DFT results

Formula & Space group & Case & experimental value & Functional & Remark & Result \\
\hline
rock-salt PbSe & Fm-3m & - & formation enthalpy = -102.9 kJ/mol (298 K) & DFT-PBEsol & - & formation energy from the elements -0.5 eV/atom \\
CuRbC₂ & P4₂/mmc & - & volume = 25.13 Å³/atom (diffraction) & MS-PBEl & - & volume 27 Å^3/atom \\
SnInCo & P4/mbm & (1+1) SL & - & DFT-PBEsol & - & ρ 9.053 g/cm3; mean NN distance 2.658 Å; lattice parameter a 6.277 Å; lattice constant c 5.446 Å; mean bond length at the Sn site for 15-fold coordination 3.139 Å; mean bond length at the In site for 15-fold coordination 3.145 Å \\
Mg2YAg & F-43m & - & - & DFT-r2SCAN & - & density of states within about 0.4 eV of the Fermi energy 0.560 states/eV per atom \\
HfNi4Ag & F-43m & - & - & DFT-HSE06 & - & volume 13 Å^3/atom \\
InNi₂Cu₂Y & P-4m2 & (2+2) SL & - & DFT-r2SCAN & - & ρ 8.341 g/cm3; mean NN distance 2.622 Å; lattice parameter a 5.017 Å; lattice constant c 7.091 Å; mean bond length at the Ni site for 6-fold coordination 2.497 Å; mean bond length at the Cu site for 6-fold coordination 2.519 Å \\
BiInTe₂ & R-3m & - & - & DFT-r2SCAN & - & isotropic shear modulus μ (Hill approximation) 22.39 GPa; isotropic Young's modulus in the Voigt–Reuss–Hill (VRH) scheme 54.67 GPa; elastic stiffness coefficient c11 67.36 GPa; elastic stiffness coefficient c12 15.66 GPa; elastic stiffness coefficient c13 22.58 GPa; elastic stiffness coefficient c33 41.85 GPa \\
Pd₄AlHfCd₂ & P4/mmm & (1+1) SL & - & DFT-PBEsol & - & density of states within about 0.4 eV of the Fermi energy 0.449 states/eV per atom \\
W₃Mo₃Ge₂ & R32 & (1+1) SL & - & PET-MAD-S 1.6 (machine-learned potential) & - & K0 221 GPa \\
W₆CrV & Pmmm & (1+1) SL & - & DFT-r2SCAN & - & density of states within about 0.4 eV of the Fermi energy 0.440 states/eV per atom \\
Bi₄CuFe₃Te₄ & Pm & - & - & DFT-PBEsol & not the ground state & volume 29 Å^3/atom \\
CuAl2-type NiTa₂ & I4/mcm & - & volume = 15.55 Å³/atom (diffraction) & PET-OMat-S (machine-learned potential) & - & volume 16 Å^3/atom \\
cadmium silicon diphosphide chalcopyrite & - & - & - & LMBJ & - & conduction-band effective mass 0.37 m0 \\
Sr2AlInBi4 & Pmma & 2 + 2 superlattice & - & DFT-PBEsol & - & volume 29 Å^3/atom \\
Co₂Ru₂TiHfSc₂ & P4mm & (1+1) SL & - & PBEsol+DMFT & - & long-time d-shell moment in the paramagnet (maximum over sites) 0.258 μB; maximum instantaneous local moment of a d shell 1.576 μB; m*/m_band 1.434 \\
dizirconium silicide & I4/mcm & - & formation enthalpy = -50 kcal/mol (CuAl2 type, 298 K) & BLYP & doubtful: it includes the strain energy of another functional's geometry & formation energy from the elements -0.6 eV/atom \\